Calculated properties

Formula & Space group & Case & Method & Remark & Result & experiment \\
\hline
rutile RuO₂ & - & uniaxial strain ε = +1.5% along [100] & r2SCAN+SOC & - & average DOS within approximately ±0.2 eV of the Fermi level 0.508 states/eV per atom; energy difference ΔE with respect to the unstrained lattice 0.727 meV per atom; tension-positive uniaxial stress 1.558 GPa & - \\
ordered Cd₀.₂₅Zn₀.₇₅Se₀.₂₅Te₀.₂₅S₀.₅ & Amm2 & - & PBEsol & - & direction-averaged hole mass mh (harmonic mean) 0.242 m_e; G_VRH 24.95 GPa; polycrystalline Young's modulus (Hill) 66.05 GPa; highest zone-center phonon frequency of the computed cell 291.4 cm^-1; enthalpy of mixing ΔH_mix from the Amm2 end members CdZn₃SeTe₃ and CdZn₃SeS₃ 6.031 meV per atom; ν (Hill average) 0.324 & - \\
ScNiPdIn & F-43m & - & HSE06 & - & shear sound speed (polycrystalline) 2.394 km/s; elastic Debye temperature θD 314.7 K & - \\
Ba₂TaO₄ & I4/mmm & P = 2 GPa & HSE12 & - & average DOS within approximately ±0.2 eV of the Fermi level 0.207 states/eV per atom & - \\
LaY₂Ga & P4/mmm & - & PET-MAD-S 1.6 (machine-learned potential) & - & K0 44 GPa & - \\
1T-TaS₂ & - & - & r2SCAN+D3(BJ) & without LO-TO splitting & highest phonon wavenumber at q = 0 (without LO–TO splitting) 382 cm^-1 & TaS2 (2H, P63/mmc): highest zone-centre phonon = 404 cm⁻¹ (single crystal, 300 K, Raman spectroscopy) \\
Ba₃TaN₃ & Cmcm & - & r2SCAN & doubtful & average electronic part of the relative permittivity 7.973; long-wavelength refractive index n∞ averaged over polarisation directions 2.824 & - \\
CuTlSSe & I2₁2₁2₁ & - & r2SCAN+D4 & - & heat of formation -0.3 eV atom⁻¹ & - \\
BaRuIrGe₂ & I-4m2 & - & r2SCAN & - & heat of formation -0.6 eV atom⁻¹ & - \\
ordered BCl₀.₅Br₂.₅ & Pm & P = 4 GPa & HSE06+BSE & - & lowest direct exciton binding energy 1.565 eV; refractive index n at 589 nm with electron-hole interaction 2.112 & - \\
RbGaTe₂ & I4/mcm & - & r2SCAN & - & direction-averaged hole mass mh (harmonic mean) 0.676 m_e & - \\
CdZn₅O₆ & Pmm2 & - & mBJ & - & calculated min. direct gap 2.114 eV & - \\
HfTiCu & I4mm & uniaxial strain ε = +1.5% along [100] & PBEsol & - & average DOS within approximately ±0.2 eV of the Fermi level 0.620 states/eV per atom; mean magnitude of the group velocity on the Fermi surface 3.306 10⁵ m/s; energy difference ΔE with respect to the unstrained lattice 1.527 meV per atom; tension-positive uniaxial stress 2.020 GPa & - \\
cubic Rb₂Te & - & - & PET-MAD-S 1.6 (machine-learned potential) & - & average lattice thermal conductivity at 300 K 1.948 W/(m K); isotopically pure lattice thermal conductivity κ_pure at 300 K, averaged over x, y and z 1.961 W/(m K) & - \\
InGaAlAs₃ & P3m1 & - & PBEsol & - & calculated band gap Eg 0.2 eV & - \\
MgGeO3 & P21/m & +3.6% biaxial strain in the (001) plane & r2SCAN+D3(BJ) & - & volume per atom 12 Å^3/atom & unstrained MgGeO3 (C2/c): volume = 10.88 Å³/atom (293 K, diffraction) \\
Ta₄Nb₄MnFe & Cmmm & +2.4% uniaxial deformation along [010], cell otherwise fixed & r2SCAN & - & calculated band gap Eg 0.0 eV & - \\
ScTiW & Imma & - & PBEsol & - & K0 130 GPa & - \\
In2AlAs2P & Cm & - & PBEsol & - & longitudinal acoustic velocity (polycrystalline average) 4.753 km/s; shear sound speed (polycrystalline) 2.604 km/s; elastic Debye temperature θD 294.5 K & - \\
ordered In₀.₂₅Al₀.₇₅P & R3m & at the lattice parameters of InAl₃As₄ & LDA & - & calculated band gap Eg 1.2 eV & - \\
Ga2AsSb & Pmn21 & - & r2SCAN & without LO-TO splitting & highest phonon wavenumber at q = 0 (without LO–TO splitting) 257 cm^-1 & - \\
Tl₇InS₄ & P3m1 & - & PBEsol & doubtful: it relaxed to a cell whose proportions differ from the given one's by over 8% & G_VRH 8.32 GPa; polycrystalline Young's modulus (Hill) 22.28 GPa; highest zone-center phonon frequency of the computed cell 211.1 cm^-1; enthalpy of mixing ΔH_mix from the P-3m1 end members In₂S and Tl₂S -1.129 meV per atom; ν (Hill average) 0.339; longitudinal acoustic velocity (polycrystalline average) 2.049 km/s & - \\
Sc₂Te₂O₆ClF & Pm & - & HLE17 & - & calculated min. direct gap 3.963 eV & - \\
CaLaZnCu & P3m1 & - & PBEsol & - & intrinsic resistivity at 300 K 76 μΩ cm & - \\